Computed values

## triclinic Li7W5O16 in P1, no. 1
r2SCAN+U results
formation energy per atom: -2.2 eV/atom

## CaMg14MnO16 in P4/mmm
r2SCAN+U results
formation energy per atom: -3.0 eV/atom

## orthorhombic Sc4CO in Imma, no. 74
r²SCAN results
formation energy per atom: -1.4 eV/atom

## rhombohedral SbSiTe3 in R-3, no. 148
HSE results
formation energy per atom: -0.1 eV/atom

## Magnéli phase V5O9
r²SCAN results
formation energy per atom: -2.7 eV/atom
lab value: formation enthalpy -3380.4 kJ/mol, or -2.5025 eV/atom (298 K)

## Ti3NiZn2 in P4mm
r²SCAN results
formation energy per atom: -0.3 eV/atom

## trigonal PtBi2 in P31m, no. 157
rev-vdW-DF2 results
formation energy per atom: -0.2 eV/atom

## Ta2O5 in C2
r2SCANh results
formation energy per atom: -2.7 eV/atom
lab value: Ta2O5 (phase not stated): formation enthalpy -486 kcal/mol, or -3.011 eV/atom (298 K)

## monoclinic Pd7Se2 in P21/c, no. 14
r²SCAN results
formation energy per atom: -0.2 eV/atom

## cubic Sc2Ir in Fd-3m, no. 227
r²SCAN results
formation energy per atom: -0.8 eV/atom

## monoclinic YTa3O9 in P21/m, no. 11
r²SCAN results
formation energy per atom: -3.3 eV/atom

## hexagonal Pt2Si
r²SCAN results
formation energy per atom: -0.6 eV/atom
lab value: Pt2Si (I4/mmm): formation enthalpy -190 kJ/mol, or -0.64 eV/atom (298.15 K, calorimetry)

## orthorhombic Al4GeO7 in Pmn21, no. 31
r²SCAN results
formation energy per atom: -2.8 eV/atom

## cubic Zr3Ru4In in Im-3m, no. 229
r²SCAN results
formation energy per atom: -0.6 eV/atom

## Ca2Co2GeN in Immm
r²SCAN results
formation energy per atom: -0.6 eV/atom

## Cr2SiO5 in I41/amd
r²SCAN results
formation energy per atom: -2.6 eV/atom

## tetragonal Pd3As in I-4, no. 82
r²SCAN results
formation energy per atom: -0.4 eV/atom

## monoclinic Ba2Mo3O10 in C2/m, no. 12
r2SCAN+rVV10 results
formation energy per atom: -2.6 eV/atom

## tetragonal ScHfSb in I4/mmm, no. 139
r²SCAN results
formation energy per atom: -0.7 eV/atom

## orthorhombic Y3Co2Ge7 in Cmmm, no. 65
r²SCAN results
formation energy per atom: -0.6 eV/atom

## rhombohedral ZnInAsTe in R3m, no. 160
r²SCAN results
formation energy per atom: -0.5 eV/atom

## příbramite (CuSbSe2)
r2SCAN+rVV10 results
formation energy per atom: -0.2 eV/atom
lab value: formation enthalpy -98.5 kJ/mol (298 K, EMF)

## orthorhombic SiAs2 in Pbam, no. 55
optB86b-vdW results
formation energy per atom: -0.1 eV/atom
lab value: formation enthalpy -11.1 kJ/mol (298 K, direct synthesis drop calorimetry)

## C14 Nb2Co3Si
r²SCAN results
formation energy per atom: -0.4 eV/atom

## Sr3Nb2O7 in P42/mnm
r²SCAN results
formation energy per atom: -3.1 eV/atom

## tetragonal Mg4MnS5 in I-4, no. 82
r2SCAN+rVV10 results
formation energy per atom: -1.5 eV/atom

## monoclinic LaSc3Te6 in C2, no. 5
HSE results
formation energy per atom: -1.5 eV/atom

## triclinic CaAsP2 in P-1, no. 2
HSE results
formation energy per atom: -0.7 eV/atom

## CaPtGe3 in I4mm
r²SCAN results
formation energy per atom: -0.6 eV/atom

## monoclinic Sr4V4O11 in C2/m, no. 12
r²SCAN results
formation energy per atom: -3.0 eV/atom

## tetragonal Ga2GeTe in I-42d, no. 122
HSE results
formation energy per atom: -0.3 eV/atom

## monoclinic NiV2O6 in P21/c, no. 14
r2SCAN+U results
formation energy per atom: -2.1 eV/atom